Simulation summary

1. GaInY2O6 in P-6m2: revPBE volume 13.9 Å³/atom
2. LaSi2 in P6/mmm: PBE volume 21.9 Å³/atom
3. Ba3Al2TiO8 in Cm: PBEsol volume 14.4 Å³/atom
4. wurtzite InN in P63mc: AM05 volume 15.8 Å³/atom [experiment: volume = 15.39 Å³/atom (diffraction)]